DFT results

## hexagonal YAuGe [P63mc, hexagonal], (11-20) face, film 6.7 angstroms in thickness
r²SCAN results
work function Φ: 4.22 eV

## WAs2 [C2/m], (100) surface, 12.0 Å film
r²SCAN results
work function Φ: 4.75 eV

## cubic Al2Ru [Fm-3m, cubic], (110) face, film 4.1 angstroms in thickness
GGA-PBEsol results
work function Φ: 4.34 eV

## trigonal Ga2CO [P3m1, trigonal], (11-20) face, film 8.3 angstroms in thickness
GGA-PBEsol results
remark: doubtful
work function Φ: 5.07 eV

## orthorhombic Ta3CN2 [Amm2, orthorhombic], (010) face, film 13.8 angstroms in thickness
DFT-LDA results
work function Φ: 4.54 eV

## orthorhombic W2Ag [Fmmm, orthorhombic], (001) face, film 6.9 angstroms in thickness
GGA-PBEsol results
work function Φ: 5.64 eV

## ZrTi2N3 [Immm], (001) surface, 9.3 Å film
rev-vdW-DF2 results
work function Φ: 3.66 eV

## rhombohedral CSi3 [R3m, rhombohedral], (11-20) face, film 6.6 angstroms in thickness
DFT-LDA results
work function Φ: 4.95 eV

## L12 Cu3Au [Pm-3m, cubic], (111) face, film 6.4 angstroms in thickness
GGA-PBEsol results
remark: doubtful: the k-mesh, or the interpolation on it, may be too coarse
work function Φ: 5.05 eV

## tetragonal Zr2N [P42/mnm, tetragonal], (001) face, film 8.2 angstroms in thickness
DFT-LDA results
work function Φ: 2.72 eV

## tetragonal LaFeSi [P4/nmm, tetragonal], (100) face, film 4.0 angstroms in thickness
GGA-PBEsol results
remark: doubtful
work function Φ: 3.12 eV
measured: LaFeSi (P4/nmm): work function 3.2 eV (powder)

## Te-I, (0001) face, film 7.9 angstroms in thickness
GGA-PBE results
work function Φ: 4.61 eV
measured: Te (P3121): work function 4.7 eV (polycrystal, preferred literature value)

## α-ThSi2-type LaSi2, (100) face, film 10.7 angstroms in thickness
DFT-LDA results
work function Φ: 3.69 eV

## rhombohedral RhPt [R-3m, rhombohedral], (10-10) face, film 5.5 angstroms in thickness
GGA-PBEsol results
work function Φ: 5.28 eV

## hexagonal MoN [P63/mmc, hexagonal], (10-10) face, film 7.4 angstroms in thickness
GGA-PBEsol results
work function Φ: 4.80 eV
measured: MoN (phase not stated): work function 5.33 eV (capacitor top electrode material)

## monoclinic TiVSi4 [P2/c, monoclinic], (001) face, film 8.7 angstroms in thickness
GGA-PBE results
work function Φ: 4.83 eV

## hexagonal CaGa2 [P63/mmc, hexagonal], (10-10) face, film 7.7 angstroms in thickness
DFT-LDA results
work function Φ: 4.49 eV

## tetragonal Ni2B [I4/mcm, tetragonal], (100) face, film 7.5 angstroms in thickness
r²SCAN results
work function Φ: 4.38 eV

## TaNbMo2S8, nanosheet
GGA-PBEsol results
work function Φ: 6.03 eV

## monoclinic Ge2Sb4Se3Te5 [Cm, monoclinic], nanosheet, 2-layer
rev-vdW-DF2 results
remark: doubtful
work function Φ: 5.92 eV

## WC-type NbN [P-6m2, hexagonal], (11-20) face, film 8.8 angstroms in thickness
GGA-PBEsol results
work function Φ: 4.16 eV
measured: NbN (phase not stated): work function 3.92 eV

## TiCoSi [P-62m], (10-10) surface, 20.9 Å film
DFT-LDA results
work function Φ: 4.01 eV

## TiNiSi2, thin film exposing the (001) face, around 10 Å in thickness, indices relative to the ordered structure's axes, outermost Ti exchanged for Zr
GGA-PBEsol results
work function Φ: 3.09 eV

## NbS2 [P42/mnm], (100) surface, 12.0 Å film
GGA-PBEsol results
work function Φ: 5.49 eV

## trigonal CoRhAl [P3m1, trigonal], (11-20) face, film 6.7 angstroms in thickness
revPBE results
work function Φ: 4.16 eV

## Zr, thin film exposing the (10-11) face, approx. thickness 10 Å, Y instead of the outermost Zr
RPBE+SOC results
work function Φ: 3.26 eV

## orthorhombic Hf2TiC3 [Immm, orthorhombic], (001) face, film 9.6 angstroms in thickness
GGA-PBE results
work function Φ: 2.82 eV

## Hf2Zr2Se5Te3 [Pm], sheet, 1 layer
optB88-vdW results
remark: doubtful
work function Φ: 5.06 eV

## tetragonal PtNiSi [I-4m2, tetragonal], (100) face, film 3.9 angstroms in thickness
GGA-PBEsol results
work function Φ: 5.23 eV

## MoSeTe [Pm], sheet, 1 layer
DFT-LDA results
work function Φ: 4.87 eV

## orthorhombic MnCoSi [Pnma, orthorhombic], (100) face, film 11.2 angstroms in thickness
DFT-LDA results
work function Φ: 4.38 eV

## Ti, thin film exposing the (0001) face, around 14 Å in thickness
GGA-PBEsol results
work function Φ: 4.47 eV